Calculated properties

| Compound | Symmetry | System | Method | Result | experiment |
|---|---|---|---|---|---|
| BiTe₂ | C2/m | - | r2SCAN+rVV10 | net magnetization 0.00 μB/atom | - |
| Ca2TaMoO6 | P21/c | - | r2SCAN with independent particles and HSE06's gap, at 589 nm | refractive-index anisotropy Δn at 589 nm (when below the direct energy gap) 0.057; refractive index at 589 nm (for photon energies below the direct gap) 2.42 | - |
| In₄Zr₅ | P6₃/mcm | - | PBEsol | net magnetization 0.00 μB/atom | - |
| Tl₂TeI₆ | P2₁/c | - | HSE06 | calculated direct band gap 2.16 eV | optical gap = 1.47 eV (optical) |
| AlPtMn(101̄3) slab | P6₃/mmc | - | r2SCAN | work function 4.30 eV | - |
| FeVO4 | Cmcm | (011) surface | r2SCAN | ionization potential (IP) 7.59 eV | - |
| GeSi₂O₆ | C2/c | - | r2SCAN | net magnetization 0.00 μB/atom | - |
| B2 ScIr | Pm-3m | - | r2SCAN | ρph(300 K) along the best-conducting direction (r2SCAN) 3.07 μΩ·cm | - |
| Ru₃MnTi₄ | P4/mmm | - | Meep, on r2SCAN | wire-grid polarisation extinction ratio for 365 nm light 43.4 dB; wire-grid transmission for the passed polarisation at 365 nm 63 % | - |
| Al₄GaSb₅(101) slab | I4̄ | - | r2SCAN | γ_surf 0.69 J/m2 | - |
| Pt₅Pd₂Mg | I4/mmm | - | r2SCAN+rVV10 | calculated VBM–CBM gap 0.00 eV | - |
| stannite copper cadmium tin sulfide | - | - | HSE06 | calculated direct band gap 1.09 eV | band gap = 1.29 eV (stannite, direct) |
| CaCd3O4 | Cmmm | - | HSE06 with spin-orbit coupling where it matters, averaged at 300 K, over all directions | ⟨mh*⟩ (HSE06) 0.84 m₀ | - |
| tetragonal rutile tin dioxide | - | - | Boltzmann equation in r2SCAN | relative coherence contribution to the lattice thermal conductivity at 300 K (BTE, r2SCAN) 0.00 %; r2SCAN Boltzmann-transport lattice thermal conductivity anisotropy (highest/lowest direction) at 300 K 1.52; lattice thermal conductivity along the least conductive direction at 300 K (BTE, r2SCAN) 39.25 W/mK; average frequency-normalised phonon broadening at 300 K at the r2SCAN level 0.7 %; lattice thermal conductivity (κxx + κyy + κzz)/3 at 300 K in r2SCAN 46.11 W/mK | thermal conductivity = 30.3 W/(m K) (ceramic, 311 K, 98% SnO2, bulk density 6.62 g/cm3) |
| BiInTe2 | R-3m | - | Boltzmann equation in the hybrid HSE06 | fractional contribution of the wave-like channel to κph at T = 300 K (BTE, HSE06 force constants) 16.01 %; mean relative phonon linewidth at 300 K (BTE, HSE06) 4.98 % | - |
| SbS2 | C2/m | - | strained cells' levels (r2SCAN, without spin-orbit coupling) | electron DP constant 3.2 eV | - |
| Si₂BP | I4̄2d | - | HSE06 | electron Fermi-surface complexity factor calculated with the HSE06 hybrid functional 2.6; HSE06 electron effective mass along the lightest direction 0.23 m₀; effective mass m* of electrons along the axis of largest mass from the HSE06 hybrid functional 1.78 m₀; minimum vertical separation between the two lowest conduction bands near the CBM (HSE06) 0.00 eV; assured electron complexity factor (HSE06) 1.7; assured conduction-band density of states effective mass at the HSE06 level 0.54 m₀ | - |
| In₂As₂Te₅ | P3̄m1 | - | r2SCAN, from the optical spectrum | intraband plasma energy ħω_p 3.47 eV | - |
| CdHgTe₂ | R3m | temperature: 300 | Boltzmann equation in the hybrid HSE06 | direction-averaged lattice thermal conductivity κ_lat at 300 K from the HSE06 phonon BTE 1.88 W/mK; κL along the lowest-κ direction at 300 K (HSE06, BTE) 1.71 W/mK; max-to-min anisotropy ratio of the phonon thermal conductivity at 300 K from HSE06 BTE calculations 1.14; mean relative phonon linewidth at 300 K (BTE, HSE06) 4.50 %; fractional contribution of the wave-like channel to κph at T = 300 K (BTE, HSE06 force constants) 4.00 % | - |
| iron(II) oxide (FeO) | C2/c | - | r2SCAN+U | calculated VBM–CBM gap 1.79 eV | - |
| orthorhombic perovskite calcium hafnate | - | - | r2SCAN | density ρ 6.97 g/cm3; energy relative to competing phases -38 meV per atom; E_coh 7.05 eV/atom | - |
| ErB₂C₂ | P4/mbm | - | r2SCAN | phonon-limited resistivity at 300 K along the most conductive direction (r2SCAN, with any spin-orbit correction) 17.24 μΩ·cm | - |
| GaMoO4 | I41md | - | r2SCAN | lowest optical phonon frequency ω_opt(Γ) 137 cm⁻¹ | - |
| Fe2Be | I4/mcm | (101) surface | r2SCAN | γ_surf 2.56 J/m2 | - |